Calculated properties

Q: What does GGA-PBEsol give for a (010)-oriented surface of CdHg2S3 (Imm2, no. 44) (12.4 Å slab)?
A: The calculated minimum direct energy gap is 0.734 eV.

Q: What does r²SCAN give for a neutral Al vacancy (next to 4 P) in GaAl5P3Sb3 (Pmm2) (24-atom cell)?
A: The average displacement of first-nearest-neighbor atoms away from the defect site is 0.090 angstrom and the displacement d_max of the most displaced host atom is 0.196 angstrom.

Q: What does PET-OMAD-S (machine-learned potential) give for a Zn dopant on an Ag site in AgAuS2 (P-1, no. 2) (substitution level 1/9)?
A: The substitution energy E_sub is -0.67 eV.

Q: What does DFT-LDA give for a neutral S interstitial in NbSnS2Se2 (P-3m1) (24-atom cell)?
A: The DOS near EF (about ±0.4 eV) is 0.272 states/eV per atom.

Task: estimate the r2SCAN+rVV10 result for a neutral Bi vacancy in K4Ag2SbBi (Amm2) (32-atom cell, from the pure elements) (remark: doubtful).
Answer: energy of formation 2.89 eV

Q: What does r2SCAN+SOC give for an Al dopant on a Si site (site 1 of 2) in Mo4Co4GeSi3 (C2, no. 5) (substitution level 1/9) (remark: doubtful: it includes the strain energy of another functional's geometry)?
A: The substitution energy E_sub is 0.10 eV.

Q: What does r²SCAN give for a (110)-oriented surface of MgHfNiZn (F-43m, no. 216) (4.4 Å slab)?
A: The mean distance to the closest neighbouring atom is 2.598 angstrom, the vertical distance between the film's topmost and bottommost nuclei is 3.162 angstrom and the shortest interatomic distance d_min is 2.504 angstrom.

Task: estimate the r²SCAN result for Sr2CuO2ClI (I4mm, no. 107).
Answer: average volume per atom 20.8 Å3/atom

Task: estimate the r²SCAN result for a (11-20)-oriented surface of YAlCO (R-3m, no. 166) (3.4 Å slab).
Answer: calculated minimum direct energy gap 1.625 eV

Q: What does r2SCAN+rVV10+SOC give for the (100) surface of Zr2IrPtSi2 (Pmn21) (7.8 Å film)?
A: The work function Φ is 4.48 eV.

Task: estimate the rev-vdW-DF2 result for CuAgCl8 (C2, no. 5).
Answer: calculated bandgap 0.00 eV

Task: estimate the WC result for the (11-20) surface of Hf2C (R-3m) (6.5 Å film).
Answer: work function Φ 2.85 eV

Task: estimate the GGA-PBEsol result for a neutral In vacancy (site 3 of 6) in In3PAs2 (P3m1) (48-atom cell, from the pure elements) (remark: doubtful).
Answer: energy of formation 3.07 eV

Q: What does HSE give for neutral interstitial O in Cd3Zn4Se7 (R3, no. 146) (vs. pure elements, 28 atoms/cell)?
A: The energy of formation is 0.24 eV.

Measurements on Sb2SeTe2 (R-3m) find a band gap of 0.34 eV (296 K, optical transmission).
Task: estimate the evGW0@r2SCAN result for tetradymite-type Sb2SeTe2.
Answer: calculated widest band gap in the vicinity of the Fermi level 0.314 eV and calculated HOMO-LUMO gap 0.314 eV

Q: What does r²SCAN give for a neutral Se vacancy (site 1 of 3) in Sc6BSe5 (C2/m, no. 12) (36-atom supercell)?
A: The DOS near EF (about ±0.4 eV) is 0.452 states/eV per atom.